We ran SCAN on bismuth tetrathiophosphate [Ibca] and found that its unit-cell edge length a is 11.234 angstrom, its unit cell dimension b is 10.620 angstrom and its lattice constant c is 19.798 angstrom. Experimentally, it has a = 10.601, b = 11.112, c = 19.661 Å (diffraction, on the paper's own axes).
We ran SCAN on alpha-zirconium monosilicide [Pnma] and found that its unit-cell edge length a is 7.020 angstrom, its unit cell dimension b is 3.780 angstrom and its lattice constant c is 5.319 angstrom. As measured, it has a = 6.993, b = 3.784, c = 5.3 Å (powder, Debye-Scherrer XRD, on the paper's own axes).
When Ni2NbSn [Fm-3m] is calculated with optB88-vdW, the unit-cell edge length a is 6.194 angstrom. Experiment gives it a = 6.156 Å (diffraction).
When thallium bismuth disulfide [R$\bar{3}$m] is calculated with GGA-PBEsol, the unit-cell edge length a is 4.084 angstrom and the lattice constant c is 21.740 angstrom. When it is measured, a = 4.1, c = 21.9 Å (x-ray diffraction).
We ran rev-vdW-DF2 on double perovskite barium zinc tungstate and found that its unit-cell edge length a is 8.137 angstrom. In experiments on Ba2ZnWO6 (Fm-3m), a = 8.118 Å (diffraction).
When calcium zinc oxysulfide [P6$_3$mc] is calculated with BEEF-vdW, the unit-cell edge length a is 3.791 angstrom and the lattice constant c is 11.577 angstrom. In experiments on it, a = 3.757, c = 11.404 Å.
We ran BLYP on calcite-type GaBO3 [R-3c] and found that its unit-cell edge length a is 4.659 angstrom and its lattice constant c is 14.608 angstrom. As measured, it has a = 4.566, c = 14.176 Å (100 K, diffraction).
When Na$_2$Ta$_4$O$_{11}$ (sodium tantalum oxide) [R$\bar{3}$c] is calculated with PBE0, the unit-cell edge length a is 6.205 angstrom and the lattice constant c is 36.666 angstrom. In experiments on it, a = 6.209, c = 36.619 Å (natrotantite).
When CsTmZnTe$_3$ (cesium thulium zinc telluride) [Cmcm] is calculated with vdW-DF2, the unit-cell edge length a is 4.546 angstrom, the unit cell dimension b is 17.238 angstrom and the lattice constant c is 11.978 angstrom. As measured, it has a = 4.347, b = 16.712, c = 11.516 Å (153 K, diffraction, on the paper's own axes).
When fcc yttrium(II) hydride is calculated with GGA-PBE, the unit-cell edge length a is 5.206 angstrom. In the lab, it shows a = 5.2 Å (fluorite).
We ran r²SCAN+D4 on tetragonal bismuth(III) oxybromide [P4/nmm] and found that its unit-cell edge length a is 3.919 angstrom and its lattice constant c is 8.274 angstrom. In the lab, BiOBr (P4/nmm) shows a = 3.925 Å (powder).
When RbCu$_2$VS$_4$ (rubidium copper vanadium sulfide) [Ama2] is calculated with GGA-PBE, the unit-cell edge length a is 7.536 angstrom, the unit cell dimension b is 18.741 angstrom and the lattice constant c is 5.436 angstrom. Experiment gives it a = 7.382, b = 18.187, c = 5.413 Å (293 K, diffraction, on the paper's own axes).